Simulation summary

crystal; space group; expt.; functional; mean atomic volume [Å3/atom]
GdCuAs2; P4/nmm; -; DFT-PBE; 19
PtSe; P42/m; -; PET-OMat-S (machine-learned potential); 20
CsLiBrCl; P4/nmm; -; DFT-PBE; 32
SnMnCu2S4; Fmm2; -; DFT-PBEsol; 20
Ti2CO6; C222; -; DFT-PBE; 15
MoTi3CN; C2; -; DFT-r2SCAN; 13
Sn2K2AsSb; P3m1; -; MACE-MPA-0+D3(BJ) (machine-learned potential); 32
Ag4SO; P-43m; -; DFT-PBEsol; 21
chalcopyrite CuGaSe2; I-42d; volume 21.76 Å³/atom (293 K, diffraction); DFT-PBE; 23
Cu2Zn3Ca; Cmmm; -; MACE-MPA-0 (machine-learned potential); 17
cubic perovskite NbSrO3; -; NbSrO3 (Pnma): volume 13.07 Å³/atom (diffraction); MACE-MPA-0 (machine-learned potential); 14
Sr2ScNbO6; P4/mmm; -; DFT-PBEsol; 13
Ti2SrBaO6; Fm-3m; -; DFT-r2SCAN; 12
rocksalt LaS; -; volume 25.08 Å³/atom (diffraction); PET-OMAD-S (machine-learned potential); 25
fluorite-type CoSi2; Fm-3m; volume 12.87 Å³/atom (diffraction); DFT-PBEsol; 12
rhombohedral NbLiO3; R3c; volume 10.55 Å³/atom (diffraction); SevenNet-0+D3(BJ) (machine-learned potential); 11
FeTiO3; R32; FeTiO3 (R-3): volume 10.53 Å³/atom (diffraction); DFT-PBE; 11
InGaN2; R-3m; -; DFT-PBE; 11
ScGe2SbSe5; P3m1; -; DFT (LDA); 23
Sc3TaO7; C2221; -; MACE-MPA-0+D3(BJ) (machine-learned potential); 12
Mn; Fm-3m; Mn (I-43m): volume 12.21 Å³/atom (298 K, diffraction); DFT (LDA); 10
ilmenite-type ZnSiO3; -; ZnSiO3 (C2/c): volume 11.05 Å³/atom (diffraction); rigid-ion Morse (force field); 9
calcite-type InBO3; R-3c; volume 10.36 Å³/atom (296 K, diffraction); revTPSS; 11
Pb2SSe; P4/nmm; -; DFT-PBEsol; 27
BiSbSeTe2; P2/m; -; PBE+D3(BJ); 31
Hg2Rb3KO4; Amm2; -; SevenNet-l3i5 (machine-learned potential); 25
Al4CdZnO8; Amm2; -; DFT-PBEsol; 9
cubic CsO4Cl; -; volume 21.01 Å³/atom (diffraction); DFT-r2SCAN; 20
Pb3GeSi8; Cm; -; DFT-PBE; 26
GeSiO4; P21/c; -; DFT-r2SCAN; 9
Li2TaNbO6; R-3; -; DFT-PBE; 11
Pd3Ti2; Cmcm; volume 15.33 Å³/atom (diffraction); DFT-PBE; 16